PBE gives chalcopyrite silver gallium sulfide a top Γ-point phonon frequency ν_max with the long-range dipole-dipole (LO-TO) correction of 365 cm^-1. BEEF-vdW gives cubic Laves phase LaRh2 a magnetic moment of 0.00 μ_B/atom. BLYP gives tetragonal iron trigallide (FeGa3) (space group P42/mnm) a formation energy of -0.16 eV per atom. Experiment gives it a formation enthalpy of -99.2 kJ/mol, or -0.257 eV/atom (powder, 298 K, direct synthesis calorimetry). r2SCAN+D4 predicts that eitelite Na2Mg(CO3)2 has a shear modulus of a randomly oriented polycrystal of 43.0 GPa, a Young's modulus (isotropic average) of 109 GPa, an aggregate Poisson's ratio of 0.267, a C11 of 189 GPa, a C12 of 49.4 GPa and a C13 of 35.4 GPa. rev-vdW-DF2 gives jamesonite (Pb4FeSb6S14) a cell length a of 3.896 angstrom, a lattice constant b of 19.213 angstrom, a lattice parameter c of 15.661 angstrom and an angle between the a and c axes of 90.62 degrees. r2SCANh gives hexagonal DyCuGe (space group P63mc) a formation energy of -0.80 eV per atom. r2SCANh gives Mn5Si3-type Y5Si3 a cell length a of 8.454 angstrom and a lattice parameter c of 6.394 angstrom. When it is measured, a = 8.42 Å. PBE+D3 predicts that orthorhombic calcium metatantalate (CaTa2O6) (space group Pnma) has an ε_∞ of 4.92. HSEsol gives C15 LuFe2 a magnetic moment of 1.41 μ_B/atom. Measurements on it find a saturation moment per atom of 0.95 μB (lower end of the range 2.85-3.00 quoted from two earlier measurements). r2SCAN+U+rVV10 predicts that trigonal titanium dibromide (TiBr2) (space group P-3m1) (remark: in its own antiferromagnetic order) has a magnetic moment of 0.00 μ_B/atom. vdW-DF3-opt2 gives V2C (space group Pbcn) a longitudinal sound speed of 8.43 km/s, a transverse sound velocity v_t of 4.56 km/s and a Debye temperature θ_D of 686 K. In the lab, V2C (phase not stated) shows a Debye temperature of 490 K (calorimetric, low-temperature specific heat). r2SCANh gives zirconium nickel tin half-Heusler (geometry: r2SCAN) a theoretical E_gap of 0.88 eV. In experiments on it, the band gap is 0.46 eV (activation of high-temperature resistivity). r2SCAN+D3 gives hexagonal Ti2CS (space group P63/mmc) a cell length a of 3.185 angstrom and a lattice parameter c of 11.165 angstrom. As measured, it has a = 3.204, c = 11.211 Å (hexagonal 211 MAX phase, ceramic). revTPSS gives zircon-type thulium phosphate a formation energy of -3.08 eV per atom. Experiment gives it a formation enthalpy of -1965 kJ/mol, or -3.394 eV/atom (powder, 298.15 K, oxide-melt solution calorimetry). r2SCAN0 gives monoclinic rhodium silicide (RhSi) (space group P21/c) an average volume per atom of 12.8 Å³/atom. As measured, it has a volume of 13.04 Å³/atom (diffraction). BEEF-vdW predicts that monoclinic K2EuSiSe5 (space group P21/c) has a magnetic moment of 0.78 μ_B/atom. LAK predicts that rock-salt hafnium carbide has a cell length a of 4.671 angstrom. Experiment gives HfC (Fm-3m) a = 4.638 Å (fcc). vdW-DF3-opt2 gives α-NiS (space group P63/mmc) a formation energy of -0.37 eV per atom. In the lab, it shows a formation enthalpy of -92.8 kJ/mol (NiAs type, 298 K). rev-vdW-DF2 gives β-uranium trioxide an average volume per atom of 15.3 Å³/atom. In the lab, UO3 (Pm-3m) shows a volume of 17.82 Å³/atom (diffraction). PBE+D3 predicts that orthorhombic potassium cyanide (space group Pmmn) has an average volume per atom of 22.5 Å³/atom. revPBE gives hexagonal EuIn2As2 (space group P63/mmc) a magnetic moment of 1.40 μ_B/atom. Measurements on EuIn2As2 (P63/mmc) find a saturation moment per atom of 1.38 μB (single crystal, in a saturating field, 2 K, magnetization isotherm). PBE+D3 predicts that danburite (CaSi2B2O8) has a cell length a of 8.047 angstrom, a lattice constant b of 7.761 angstrom and a lattice parameter c of 8.799 angstrom. As measured, it has a = 8.038, b = 8.752, c = 7.73 Å (danburite (orthorhombic Pnam), 300 K, Pnam setting, X-ray diffraction, on the paper's own axes). r2SCAN+rVV10 gives tetragonal Ba2TbNbO6 (space group I4/m) an average volume per atom of 15.1 Å³/atom. Experiment gives it a volume of 15.19 Å³/atom (diffraction). PBE gives cubic potassium iodide (KI) (space group Fm-3m) a theoretical direct band gap of 3.86 eV. When it is measured, the band gap is 6.2 eV (B1 (NaCl-type)).